Crystal	Symmetry	Case	Theory	Remark	Result	measured
tetragonal Y₂Sc₂ZrP₃	I-4m2	-	r²SCAN+rVV10	-	maximum local magnetic moment 0.44 Bohr magnetons; magnetization 0.00 T; magnitude of the spin polarisation P at the Fermi energy 0.00 %; magnetic energy difference ΔE = E_other − E_FM (lowest-energy other order) -16 meV per magnetic atom	-
tetragonal CdZnSi₂As₄	I-4	-	HSE06	-	magnetization M 0.00 Bohr magnetons per atom	-
monoclinic zirconium dioxide	-	(11-1) face	r²SCAN	-	specific surface energy 1.16 J/m2	ZrO2 (monoclinic, P21/c): mean surface energy = 1.9 J/m² (surface enthalpy, derived from calorimetric data)
trigonal ordered In₀.₈Al₀.₂N	P3m1	-	r²SCAN	-	magnetization M 0.00 Bohr magnetons per atom	-
triclinic Ca₂Ag₂SiO₅	P-1	-	r²SCAN	-	volume 15.6 Å³ per atom	-
trigonal Pd₂C	P-31m	-	r²SCAN	-	volume 13.3 Å³ per atom	-
monoclinic cuprous ferrite (CuFeO₂)	Pc	-	r²SCAN+U	-	magnetization M 0.00 Bohr magnetons per atom	CuFeO2 (delafossite, rhombohedral, R-3m): saturation moment per atom = 1.25 μB (powder, in a saturating field, 8 K, pulsed-field magnetization)
Ti2CoNi3ZnGa	R3m	double counting: fixed, bands: pbesol, kelvin: 600	PBEsol+DMFT at 600 K with a fixed double counting	-	relative DMFT spectral weight of the magnetic ions at the poorer gap edge (taken as 0 for no gap or a gap set by a wide band) 0.00 %	-
cubic ordered Cs₀.₂₅Li₀.₇₅Ge	P-43m	-	r²SCAN	-	magnetization M 0.00 Bohr magnetons per atom	-
Y6Fe3Ni	Cm	-	r²SCAN	-	modulus of rigidity 23 GPa; Young's modulus of elasticity 60 GPa	-
RuPtP4	P21	-	r²SCAN+rVV10	-	volume 15.3 Å³ per atom	-
Ca2Cu3O5	Cmmm	-	r²SCAN+U	-	maximum local magnetic moment 0.59 Bohr magnetons; magnetization 0.00 T	-
orthorhombic Sr₂(C₂O₄)(O₂)	Cmmm	-	r²SCAN	-	electronic contribution to the dielectric constant from r2SCAN 2.60	-
monoclinic Fe₆Al₅Ge	P2/m	-	r²SCAN	-	maximum local magnetic moment 2.46 Bohr magnetons; magnetization 0.00 T; magnitude of the spin polarisation P at the Fermi energy 0.00 %	-
rhombohedral MoCu₆	R-3	-	r²SCAN	-	enthalpy of formation 0.21 eV atom⁻¹	-
rhombohedral NiSi(BO₃)₂	R-3	-	HSE06	the magnetic order is undecided	maximum local magnetic moment 1.75 Bohr magnetons; magnetization 0.29 T; magnetic energy difference ΔE = E_other − E_FM (lowest-energy other order) 0.0 meV per magnetic atom	-
orthorhombic NiPdO₃	Cmmm	(110) face	r²SCAN	-	specific surface energy 1.07 J/m2	-
ZnIn2GeN4	I-4	-	r²SCAN	-	enthalpy of formation -0.18 eV atom⁻¹	-
triclinic CoSc₂VN₄	P-1	-	r²SCAN	-	maximum local magnetic moment 1.16 Bohr magnetons; magnetization 0.00 T; magnetic energy difference ΔE = E_other − E_FM (lowest-energy other order) -41 meV per magnetic atom	-
monoclinic Fe₂GeO₅	C2/c	-	r²SCAN	-	enthalpy of formation -1.71 eV atom⁻¹	-
Mo4C	Pmn21	-	r²SCAN	-	formation energy ΔE_cp relative to the most competing phases 91 meV atom⁻¹; DOS at E_F 0.60 per eV per atom	-
orthorhombic FeCo₂Pd₂Pt	Cmmm	-	PBEsol+DMFT at 600 K with a fixed double counting	-	relative DMFT spectral weight of the magnetic ions at the poorer gap edge (taken as 0 for no gap or a gap set by a wide band) 0.00 %; site-averaged persistent magnetic moment μ_Fe in DMFT 2.86 Bohr magnetons	-
orthorhombic ScVO₃	Pnma	u: 8.0, double counting: following, bands: r2scan, kelvin: 600	r²SCAN+DMFT at 600 K with U = 8 eV, paramagnetic	-	band gap of the paramagnetic state from DMFT 1.8 eV; largest persistent on-site moment along one axis in the paramagnetic DMFT solution 1.92 Bohr magnetons; largest DMFT instantaneous local moment m_inst along the spin quantisation axis 2.11 Bohr magnetons	-
monoclinic KTlHfTiTe₄	P2/m	(111) face	r²SCAN	-	VBM depth below vacuum 3.69 eV	-